compound & symmetry & case & theory & remark & cell volume per atom [Å^3/atom] & observed \\
\hline
MnFePtNi & Imm2 & - & DFT (PBEsol) & - & 12.1 & - \\
LuTe & P-6m2 & - & DFT (PBEsol) & - & 26.6 & LuTe (Fm-3m): volume 26.48 Å³/atom (diffraction) \\
Co$_5$NiS$_8$ & F$\bar{4}$3m & - & MACE-MPA-0 (machine-learned potential) & - & 14.5 & - \\
In2S3 & R-3c & +0.75% uniaxial strain along [0001] & HSE06 hybrid DFT & - & 22.2 & unstrained In2S3 (R-3c): volume 21.83 Å³/atom (diffraction) \\
Ir$_2$CoAl$_4$ & P4/mmm & - & r2SCAN+rVV10 & - & 14.3 & - \\
GaAl$_4$N$_2$P$_3$ & I$\bar{4}$m2 & +1% uniaxial strain along [001] & HSE06 hybrid DFT & - & 15.8 & - \\
3R graphite (C) & - & at 4 GPa & r2SCAN+rVV10 & - & 8.1 & C (R-3m) at ambient pressure: volume 8.74 Å³/atom (diffraction) \\
V2Ta2Mo3 & C2/m & - & PET-MAD-S 1.6 (machine-learned potential) & - & 15.8 & - \\
RbBe$_4$As$_3$ & P4/mmm & - & DFT (PBEsol) & - & 17.6 & - \\
LiNbFeSn & F$\bar{4}$3m & +0.5% biaxial strain in the (001) plane & optB86b-vdW & - & 14.5 & - \\
HgInAs & C2/m & - & WC & - & 23.1 & - \\
MnPd$_2$Li & Fm$\bar{3}$m & - & MS-B86bl & - & 14.1 & - \\
SrLaN & P4/nmm & - & SevenNet-0 (machine-learned potential) & doubtful: it relaxed to a cell whose proportions differ from the given one's by over 8% & 33.3 & - \\
MgCu8 & I4/mmm & - & DFT (PBEsol) & - & 12.0 & - \\
tetragonal BiOBr & - & -1.5% biaxial strain in the (001) plane & PET-OMAD-S+D3(BJ) (machine-learned potential) & doubtful: it relaxed to a cell whose proportions differ from the given one's by over 8% & 19.3 & unstrained BiOBr (P4/nmm): volume 20.64 Å³/atom (diffraction) \\
Hf$_3$Ru & Pm$\bar{3}$n & - & DFT-LDA & - & 18.1 & - \\
C$_{14}$H$_{16}$N$_2$Se$_6$ & P$\bar{1}$ & at 4 GPa & PET-OMat-S+D3(BJ) (machine-learned potential) & - & 9.9 & - \\
Mg$_3$Cd$_2$ZnSe$_6$ & P$\bar{4}$m2 & - & DFT-LDA & - & 25.8 & - \\
Zr$_2$SnTiTe$_8$ & C2/m & +1.5% biaxial strain in the (001) plane & rev-vdW-DF2 & - & 31.5 & - \\
Pb4Ge3Sn & Amm2 & at 1 GPa & DFT (PBEsol) & - & 32.1 & - \\
W$_2$SSe$_3$ & Imm2 & - & rev-vdW-DF2 & - & 20.0 & - \\
CaIrO$_3$ & P6$_3$22 & +1% biaxial strain in the (0001) plane & HSE06 hybrid DFT & - & 13.7 & unstrained CaIrO3 (Cmcm): volume 11.31 Å³/atom (205 K, diffraction) \\
Na$_2$CrO$_4$ & R$\bar{3}$ & +0.5% biaxial strain in the (0001) plane & PET-OMat-S (machine-learned potential) & - & 16.6 & unstrained Na2CrO4 (Cmcm): volume 13.84 Å³/atom (diffraction) \\
TiAlBr6 & R-3 & - & r2SCAN meta-GGA & - & 26.1 & - \\
LaRhTl$_4$Si$_2$ & P4/mmm & - & PET-MAD-S 1.6 (machine-learned potential) & doubtful: it relaxed to a cell whose proportions differ from the given one's by over 8% & 23.9 & - \\
Sc$_4$GeSe$_3$ & Cmmm & - & PET-OMAD-S (machine-learned potential) & - & 19.9 & - \\
Li$_2$SrSe$_2$ & P$\bar{3}$m1 & - & MACE-MPA-0+D3(BJ) (machine-learned potential) & - & 22.5 & - \\
tetragonal Sr$_3$Ru$_2$O$_7$ & - & -0.8% biaxial strain in the (001) plane & DFT (PBEsol) & doubtful & 12.9 & unstrained Sr3Ru2O7 (I4/mmm): volume 12.96 Å³/atom (diffraction) \\
C$_{18}$H$_{12}$N$_2$S$_2$ & P$\bar{1}$ & at 8 GPa & r2SCAN+D3(BJ)-ATM & - & 8.1 & - \\
Sr$_2$AuCd$_3$ & Imm2 & - & WC & - & 26.9 & - \\
Re$_3$S$_4$Se$_2$ & P3m1 & - & r2SCAN+D3(BJ) & - & 19.5 & - \\
Hf$_3$Ta$_2$WN$_6$ & P3m1 & +3% uniaxial strain along [11-20] & DFT (PBEsol) & - & 10.9 & - \\